When ZnSe (-3% axial strain in the [001] direction) is calculated with r2SCAN+D3(BJ)-ATM, the volume per atom is 22.3 Å3/atom. In the lab, unstrained ZnSe (F-43m) shows a volume of 22.55 Å³/atom (diffraction).

We ran LDA on SnRu₃CaGe (space group P6̄m2) (remark: doubtful: it includes the strain energy of another functional's geometry) and found that its formation enthalpy is -0.08 eV/atom.

When HgCs₂Se (space group Fm3̄m) is calculated with SevenNet-0 (machine-learned potential), the longitudinal wave speed cL in a polycrystal is 2.112 km s⁻¹, the transverse wave speed cT in a polycrystalline solid is 1.133 km s⁻¹ and the θD^el is 109.7 K.

When In₃N₂ (space group R3̄m) is calculated with HSE06+D3(BJ), the bulk modulus K is 133 GPa.